Simulation summary

* Sr3Al2SnGe (Imm2), (100) surface plane, 6.5 Å film: v2-sregTM computed band gap 0.0 eV
* SrAlSiH (P3m1), (11-20) surface plane, 12.6 Å film: r2SCAN+D3(BJ) computed band gap 0.8 eV [expt.: bulk SrAlSiH (P3m1): band gap 0.63 eV (powder, optical absorption)]
* LiLuSeS (P1): optB86b-vdW computed band gap 1.7 eV
* Ge2STe (R3m), (11-20) surface plane, 8.0 Å film: optB86b-vdW computed band gap 0.7 eV
* V7Co6, (10-11) slab, about 8 Å thick, with Fe for the outermost Co: BEEF-vdW (remark: doubtful) computed band gap 0.0 eV
* V3Zn2N (P4132), (001) surface plane, 6.5 Å film: r2SCAN+rVV10 computed band gap 0.0 eV
* Sr2AgO2Br (R-3m): HSE computed band gap 4.1 eV
* PtNiZn3 (C2/c): HSE computed band gap 0.0 eV
* CaZrP2 (R3m): HSE computed band gap 0.0 eV
* SrCa5O6 (C2/m): HSE computed band gap 5.2 eV
* LaRhP (I41md), (110) surface plane, 4.3 Å film: HSEsol+SOC computed band gap 0.0 eV [expt.: bulk LaRhP (I41md): band gap 0 eV (a metal, no gap)]
* KNa2 (P63/mmc), (10-10) surface, 19.0 Å film: r²SCAN computed band gap 0.0 eV
* Fe4IrAl5, (110) slab, about 8 Å thick, with In for the outermost Al: HSE computed band gap 0.0 eV
* Bi2STeI2 (Pm): DFT-LDA computed band gap 1.2 eV
* TiNiSnS3 (P21/m), sheet, 3 layers: HSE computed band gap 0.0 eV
* LaNiBi (F-43m), (110) surface, 9.4 Å film: HSEsol computed band gap 0.7 eV